First-principles data

Within r2SCAN+rVV10, Cl6Cs2FeMn [C2/m] is found to have a density of 3.75 g/cm^3 and an energy of cohesion of 3.65 eV/atom. Within r2SCAN+rVV10, GeHgTe4Tl2 [I-42m] is found to have a volume per atom of 32 A^3/atom. Experimentally, GeHgTe4Tl2 (I-42m) has a volume of 30.85 Å³/atom (175 K, diffraction). BaK2Sb2Sr [P-6m2] was studied in r2SCAN+rVV10, where its formation energy per atom equals -1.0 eV/atom. BiCdO2I [Amm2] was studied in r2SCAN+rVV10, where its wavenumber of the strongest IR band equals 298 cm⁻¹, its IIR of the most intense line equals 1546 km/mol per formula unit, its ΣI_IR/V (all modes) equals 34.43 km/mol per Å³, its IR intensity ratio I_max/ΣI equals 42 % and its highest Γ-point phonon frequency without LO–TO splitting equals 461 cm⁻¹. Within DFT-PBE, CoPt [P63/mmc] is found to have a volume per atom of 14 A^3/atom. Experiment gives CoPt (P4/mmm) a volume of 13.34 Å³/atom (diffraction). Within HSEsol, Au2Cl6FrK [P1] is found to have a calculated direct band gap of 2.16 eV, a calculated band gap with SOC of 1.93 eV, a density of 4.68 g/cm^3 and a decomposition energy ΔEd (compound minus competing phases) of 14 meV/atom. Within DFT-r2SCAN, Cs2F6GaTl [R3] is found to have a volume per atom of 20 A^3/atom. Cs5NaSe3 [Amm2] was studied in G₀W₀@r2SCAN, where its calculated minimum direct gap minus fundamental gap from G0W0, excluding exciton binding equals 0.00 eV. Within DFT-r2SCAN, BaFe2O6Pr [I4/mmm] is found to have a volume per atom of 12 A^3/atom. Cu2LiSe4Ta [I-42m] was studied in r2SCAN+rVV10, where its calculated smallest direct bandgap minus fundamental bandgap of an isolated layer equals 0.11 eV, its ionisation energy of a free-standing layer equals 5.63 eV, its vacuum level difference across the freestanding monolayer equals 0.00 eV, its calculated band gap increase from bulk to freestanding monolayer equals 0.11 eV and its total magnetic moment per area of an isolated single layer equals 0 μB per nm². Within DFT-r2SCAN, cubic cesium cadmium trichloride [Pm-3m] is found to have a formation energy per atom of -1.8 eV/atom. In the lab, CsCdCl3 (6-layer polytype, P63/mmc) shows a formation enthalpy of -873 kJ/mol (powder, 298.1 K, solution calorimetry). Within r2SCAN+U+rVV10, rhombohedral LaFeO3 [R-3c] is found to have a density of 6.69 g/cm^3 and a decomposition energy ΔEd (compound minus competing phases) of 5 meV/atom. Measurements on LaFeO3 (orthorhombic, Pnma) find a density of 6.63 g/cm³. Within DFT-PBE, Sr2MgMoO6 [I4/m] is found to have a formation energy per atom of -2.6 eV/atom. Within DFT-HSE06, O6Tb2Te [P-31m] (remark: 4f levels left out) is found to have a calculated electronic band gap of 4.4 eV. Within PBEsol+DMFT at 600 K, Y2FeMoO7 [Imma] (double counting: following, kelvin: 600) is found to have a proportion of states on the magnetic ions at that gap's poorer edge of 0.0 %. Pt3Si5Y2 [Ibam] was studied in DFT-r2SCAN, where its net spin moment equals 0.0 μB/atom.